Computed values

Crystal, Symmetry, Case, lab value, Functional, Remark, Bulk modulus K [GPa]
PbPtO3, Cmcm, -, -, r²SCAN, doubtful: two programs disagree under PBEsol, 124
RuCu3Al4, "P4/mmm, No. 123", -, -, MACE-MPA-0 (machine-learned potential), -, 141
LiYbSe2, "R-3m, No. 166", keeping the LiYbS2 lattice, -, PBEsol, -, 85
Pd4CoNiIn6, "I4/mmm, No. 139", -, -, r²SCAN, -, 124
Y2Hf2Ir3, "R-3m, No. 166", -, -, SevenNet-0 (machine-learned potential), doubtful: it relaxed to a cell whose proportions differ from the given one's by over 8%, 79
Ta2W3, "I4/mmm, No. 139", -, -, PET-OMat-S (machine-learned potential), -, 248
RbAuC2, P4/mmm, -, -, PBEsol, -, 36
Ag2NiSnS4, "I-4, No. 82", -, -, PBEsol, -, 70
PtAgRu6, "P2/m, No. 10", keeping the CoAgRu6 lattice, -, r²SCAN, -, 316
LiGeBiTe3, "P3m1, No. 156", -, -, r²SCAN, -, 32
PbTiGe2O7, "C2, No. 5", -, -, SevenNet-0 (machine-learned potential), -, 104
PbHg2STe2, "P3m1, No. 156", -, -, PBEsol, -, 29
C20H16Cl4Cu4As4, P-1, -, -, HSE06+D3(BJ), -, 12
Ir2ZnAl, "P42/mmc, No. 131", -, -, MACE-MPA-0 (machine-learned potential), -, 232
Rb2LiNF6, Fm-3m, -, -, PBEsol, -, 49
C32H26P2O4, "P-1, No. 2", -, -, r2SCAN+D3(BJ), -, 13
Co2BO3F, R-3c, -, -, PBEsol, not the ground state, 83
HgS (mercury sulfide), "R3m, No. 160", keeping the CdS lattice, "unstrained HgS (cinnabar, P3121): bulk modulus = 19.4 GPa (diamond-anvil powder XRD)", r²SCAN, -, 66
Ta2VWC3, "Cm, No. 8", -, -, PET-OMat-S (machine-learned potential), -, 264
BaCuPTe4, I-4, -, -, r²SCAN, -, 24
SrGeSb2O8, "C2/m, No. 12", -, -, PBEsol, -, 51
ZnAl2O4, Cmcm, -, ZnAl2O4 (Fd-3m): bulk modulus = 211 GPa (polycrystal), rigid-ion Morse (force field), -, 234
GaAlSe2, "P-6m2, No. 187", keeping the GaAlTe2 lattice, -, r2SCAN+D3(BJ), -, 6
Fe3Co4, "I4/mmm, No. 139", -, -, MACE-MPA-0 (machine-learned potential), -, 206
Pd5Mn2Sb, "I4/mmm, No. 139", -, -, PET-OMat-S (machine-learned potential), not the ground state, 123
Cd2HgS2Te, "Imm2, No. 44", -, -, MACE-MPA-0 (machine-learned potential), -, 41
SrAl2SnO6, P-3m1, -, -, r2SCAN+D3(BJ), -, 160
Hg3Zn4Te7, "Cm, No. 8", -, -, HSE06, -, 44
ZrScZn4, P63mc, -, -, PET-OMAD-S (machine-learned potential), -, 95
RbKNaAs, P63mc, -, -, PET-MAD-S 1.6 (machine-learned potential), -, 15
AuNiS2, "P2/c, No. 13", -, -, PBEsol, -, 110
Sc4AsSe3, "I4/mmm, No. 139", -, -, PBEsol, -, 91